Within PBEsol, WC-type NbN (remark: doubtful) is found to have a phonon-induced electrical resistivity parallel to the basal plane at 300 K of 27.71 μΩ·cm, an e-ph resistivity at 300 K (I ∥ c) of 38.74 μΩ·cm, an electron-phonon coupling strength λ of 0.101 and an electron mean free path (EMFP) at 300 K of 20.21 nm. In the lab, NbN (cubic, Fm-3m) shows a resistivity of 58 μΩ cm. In the lab, NbN (fcc, Fm-3m) shows a resistivity of 78 μΩ cm. In the lab, NbN (phase not stated) shows an electron–phonon coupling constant of 0.95 (femtosecond pump-probe reflectivity).

Within r2SCAN, NbAgGa₂ (space group P4/mmm, no. 123) is found to have a phonon-induced electrical resistivity parallel to the basal plane at 300 K of 10.79 μΩ·cm, an e-ph resistivity at 300 K (I ∥ c) of 9.627 μΩ·cm, an electron-phonon coupling strength λ of 0.214 and an electron mean free path (EMFP) at 300 K of 18.44 nm.

Within PBEsol, LaNi₂P₂ (space group I4/mmm, no. 139) is found to have a phonon-induced electrical resistivity parallel to the basal plane at 300 K of 28.13 μΩ·cm, an e-ph resistivity at 300 K (I ∥ c) of 17.24 μΩ·cm, an electron-phonon coupling strength λ of 0.336 and an electron mean free path (EMFP) at 300 K of 7.704 nm. When it is measured, the resistivity is 152 μΩ cm (polycrystal, 300 K, four-probe ac).

Within PBEsol, W₅Mo (space group P3̄m1, no. 164) is found to have a phonon-induced electrical resistivity parallel to the basal plane at 300 K of 5.107 μΩ·cm, an e-ph resistivity at 300 K (I ∥ c) of 5.181 μΩ·cm, an electron-phonon coupling strength λ of 0.296 and an electron mean free path (EMFP) at 300 K of 16.60 nm.

Ti₃N₂ (space group R3m, no. 160) (on the lattice of Hf3N2) was studied in r2SCAN (remark: doubtful), where its phonon-induced electrical resistivity parallel to the basal plane at 300 K equals 305.3 μΩ·cm, its e-ph resistivity at 300 K (I ∥ c) equals 336.0 μΩ·cm, its electron-phonon coupling strength λ equals 1.688 and its electron mean free path (EMFP) at 300 K equals 0.794 nm.

LaHfNi₂Ge₂ (space group P3̄m1, no. 164) (on the lattice of LaTiNi2Ge2) was studied in PBEsol, where its phonon-induced electrical resistivity parallel to the basal plane at 300 K equals 42.70 μΩ·cm, its e-ph resistivity at 300 K (I ∥ c) equals 41.18 μΩ·cm, its electron-phonon coupling strength λ equals 0.433 and its electron mean free path (EMFP) at 300 K equals 4.643 nm.

Within r2SCAN, LaZnSi (space group I4̄m2, no. 119) is found to have a phonon-induced electrical resistivity parallel to the basal plane at 300 K of 122.8 μΩ·cm, an e-ph resistivity at 300 K (I ∥ c) of 86.70 μΩ·cm, an electron-phonon coupling strength λ of 0.938 and an electron mean free path (EMFP) at 300 K of 3.216 nm.

BaGa₄Si₃ (space group P4/mmm, no. 123) was studied in r2SCAN, where its phonon-induced electrical resistivity parallel to the basal plane at 300 K equals 10.13 μΩ·cm, its e-ph resistivity at 300 K (I ∥ c) equals 80.14 μΩ·cm, its electron-phonon coupling strength λ equals 0.460 and its electron mean free path (EMFP) at 300 K equals 10.71 nm.